## MgZnO2 (space group P4/mmm)
HSE06@PBE results
calculated minimum direct energy gap: 4.569 eV
experimental value: MgZnO2 (alloy, P63mc): band gap = 4.5 eV (film)